- Ge2SSe (space group Pmc21), 2D sheet, 2 layers: HSE06@PBE calculated band gap 1.71 eV [observed: bulk Ge2SSe (alloy, Pnma): band gap = 1.38 eV (polarised absorption and photoreflectance)]
- K2CuAs (space group Cmcm), neutral As vacancy, 32-atom cell: rSCAN net spin moment of the cell 1 μB, largest spin moment on one atom 0.030 μB
- HfZrGeTiO8 (space group I-4), Bi substituting for Hf, 1 in 4: PBEsol lattice constant a 4.919 Å, lattice constant c 10.54 Å, mean distance from the doped site to its 8 nearest neighbours 2.311 Å, change in volume per atom 1.772 %
- CdSe, (110) film, about 9 Å thick, with Te for the outermost Se: HSE06@PBE electron affinity 3.86 eV